We ran r2SCAN on AgPt5Si (space group P4/mmm) and found that its plasma frequency along the a axis is 6.1 eV and its Drude plasma energy ħω_p in the c direction is 5.9 eV.

When Tl2Ba (space group P63/mmc) is calculated with r2SCAN, the ħω_p is 1.8 eV, the ⟨v_F²⟩^(1/2) is 0.64 ×10⁶ m/s, the density of states at the Fermi level for both spins is 0.10 per eV per atom, the electron-phonon coupling strength is 0.10, the λtr is 0.10 and the median phonon energy weighted by α_tr²F(ω)/ω is 8.0 meV.

When InPd2Ca2 (space group C2/c) is calculated with r2SCAN, the ħω_p is 2.9 eV, the ⟨v_F²⟩^(1/2) is 0.51 ×10⁶ m/s, the density of states at the Fermi level for both spins is 0.29 per eV per atom, the electron-phonon coupling strength is 0.17, the λtr is 0.16 and the median phonon energy weighted by α_tr²F(ω)/ω is 11 meV.

We ran PBEsol on IrFe15 (space group Pm-3m) and found that its majority-spin plasma energy is 3.0 eV, its density of states at the Fermi energy in the majority spin channel is 0.65 per eV per atom, its λep for majority-spin carriers is 0.27, its λtr (majority spin) is 0.29, its minority-spin plasma energy is 3.3 eV and its minority-spin DOS at EF is 0.25 per eV per atom.

When CoNbSi (space group Pnma) is calculated with r2SCAN, the ħω_p is 1.6 eV, the ⟨v_F²⟩^(1/2) is 0.23 ×10⁶ m/s, the logarithmic average phonon frequency ω_log is 27 meV, the Allen–Dynes root-mean-square phonon frequency ω2 is 30 meV, the Eliashberg function moment 2∫ω α²F(ω) dω is 100 meV² and the phonon energy at which the cumulative electron-phonon coupling λ(ω) reaches half its total is 27 meV.

When In2Mg5 (space group Ibam) is calculated with r2SCAN, the plasma frequency along the a axis is 5.2 eV, the plasma frequency along the b axis is 5.6 eV and the Drude plasma energy ħω_p in the c direction is 5.1 eV.

When Zr6CuTe2 (space group P-62m) is calculated with r2SCAN, the plasma frequency along the a axis is 1.0 eV and the Drude plasma energy ħω_p in the c direction is 3.5 eV.

We ran r2SCAN on γ-molybdenum monocarbide (space group P-6m2) and found that its ħω_p is 4.2 eV, its ⟨v_F²⟩^(1/2) is 0.60 ×10⁶ m/s, its logarithmic average phonon frequency ω_log is 46 meV, its Allen–Dynes root-mean-square phonon frequency ω2 is 56 meV, its Eliashberg function moment 2∫ω α²F(ω) dω is 580 meV² and its phonon energy at which the cumulative electron-phonon coupling λ(ω) reaches half its total is 54 meV.

When tungsten diphosphide (WP2) (space group Cmc21) is calculated with r2SCAN, the ħω_p is 2.4 eV, the ⟨v_F²⟩^(1/2) is 0.43 ×10⁶ m/s, the logarithmic average phonon frequency ω_log is 26 meV, the Allen–Dynes root-mean-square phonon frequency ω2 is 33 meV, the Eliashberg function moment 2∫ω α²F(ω) dω is 200 meV² and the phonon energy at which the cumulative electron-phonon coupling λ(ω) reaches half its total is 23 meV.

We ran r2SCAN on SnRhLa (space group P-62m) and found that its ħω_p is 2.7 eV, its ⟨v_F²⟩^(1/2) is 0.25 ×10⁶ m/s, its density of states at the Fermi level for both spins is 1.01 per eV per atom, its electron-phonon coupling strength is 0.99, its λtr is 0.89 and its median phonon energy weighted by α_tr²F(ω)/ω is 11 meV. In the lab, it shows an electron–phonon coupling constant of 0.47 (single crystal, by McMillan's formula, McMillan formula with mu* = 0.10).

We ran r2SCAN on In2Ni2La (space group C2/m) and found that its ħω_p is 4.0 eV, its ⟨v_F²⟩^(1/2) is 0.48 ×10⁶ m/s, its density of states at the Fermi level for both spins is 0.55 per eV per atom, its electron-phonon coupling strength is 0.35, its λtr is 0.36 and its median phonon energy weighted by α_tr²F(ω)/ω is 12 meV.

When Ta2HfC3 (space group Immm) is calculated with PBEsol + SOC, the ħω_p is 6.7 eV, the ⟨v_F²⟩^(1/2) is 0.83 ×10⁶ m/s, the logarithmic average phonon frequency ω_log is 27 meV, the Allen–Dynes root-mean-square phonon frequency ω2 is 44 meV, the Eliashberg function moment 2∫ω α²F(ω) dω is 1200 meV² and the phonon energy at which the cumulative electron-phonon coupling λ(ω) reaches half its total is 20 meV.

We ran r2SCAN on WV4Ta (space group F-43m) and found that its ħω_p is 3.4 eV, its ⟨v_F²⟩^(1/2) is 0.55 ×10⁶ m/s, its density of states at the Fermi level for both spins is 0.21 per eV per atom, its electron-phonon coupling strength is 0.11, its λtr is 0.13 and its median phonon energy weighted by α_tr²F(ω)/ω is 32 meV.

We ran r2SCAN on neodymium diantimonide (NdSb2) (space group Cmce) and found that its plasma frequency along the a axis is 5.4 eV, its plasma frequency along the b axis is 4.0 eV and its Drude plasma energy ħω_p in the c direction is 0.95 eV.

We ran r2SCAN on Sn2Al2Sr2Ba (space group Immm) and found that its ħω_p is 2.2 eV, its ⟨v_F²⟩^(1/2) is 0.45 ×10⁶ m/s, its density of states at the Fermi level for both spins is 0.31 per eV per atom, its electron-phonon coupling strength is 0.33, its λtr is 0.35 and its median phonon energy weighted by α_tr²F(ω)/ω is 14 meV.

When Ti8ON4 (space group P-4m2) is calculated with r2SCAN, the ħω_p is 2.9 eV, the ⟨v_F²⟩^(1/2) is 0.25 ×10⁶ m/s, the logarithmic average phonon frequency ω_log is 24 meV, the Allen–Dynes root-mean-square phonon frequency ω2 is 34 meV, the Eliashberg function moment 2∫ω α²F(ω) dω is 810 meV² and the phonon energy at which the cumulative electron-phonon coupling λ(ω) reaches half its total is 25 meV.

When Ru2DySi2 (space group I4/mmm) is calculated with r2SCAN, the ħω_p is 4.7 eV, the ⟨v_F²⟩^(1/2) is 0.59 ×10⁶ m/s, the logarithmic average phonon frequency ω_log is 20 meV, the Allen–Dynes root-mean-square phonon frequency ω2 is 27 meV, the Eliashberg function moment 2∫ω α²F(ω) dω is 210 meV² and the phonon energy at which the cumulative electron-phonon coupling λ(ω) reaches half its total is 17 meV.

When Pd3RhSc4 (space group P4/mmm) is calculated with r2SCAN, the plasma frequency along the a axis is 5.8 eV and the Drude plasma energy ħω_p in the c direction is 5.9 eV.

We ran r2SCAN on LaCo2B2 (space group I4/mmm) and found that its ħω_p is 3.8 eV, its ⟨v_F²⟩^(1/2) is 0.43 ×10⁶ m/s, its logarithmic average phonon frequency ω_log is 24 meV, its Allen–Dynes root-mean-square phonon frequency ω2 is 38 meV, its Eliashberg function moment 2∫ω α²F(ω) dω is 490 meV² and its phonon energy at which the cumulative electron-phonon coupling λ(ω) reaches half its total is 20 meV.

When In2BiTe (space group R-3m) is calculated with PBEsol + SOC, the plasma frequency along the a axis is 5.4 eV and the Drude plasma energy ħω_p in the c direction is 6.0 eV.

When In3Se2 (space group R-3m) is calculated with r2SCAN, the ħω_p is 3.6 eV, the ⟨v_F²⟩^(1/2) is 0.77 ×10⁶ m/s, the density of states at the Fermi level for both spins is 0.23 per eV per atom, the electron-phonon coupling strength is 0.48, the λtr is 0.48 and the median phonon energy weighted by α_tr²F(ω)/ω is 9.8 meV.

When CuHfSi2 (space group P4/nmm) is calculated with r2SCAN, the ħω_p is 4.5 eV, the ⟨v_F²⟩^(1/2) is 0.60 ×10⁶ m/s, the density of states at the Fermi level for both spins is 0.33 per eV per atom, the electron-phonon coupling strength is 0.38, the λtr is 0.38 and the median phonon energy weighted by α_tr²F(ω)/ω is 23 meV.

When In2CuBaGe (space group I4mm) is calculated with r2SCAN, the plasma frequency along the a axis is 4.9 eV and the Drude plasma energy ħω_p in the c direction is 2.5 eV.

We ran r2SCAN on Al2GaC (space group P63/mmc) and found that its plasma frequency along the a axis is 6.5 eV and its Drude plasma energy ħω_p in the c direction is 3.3 eV.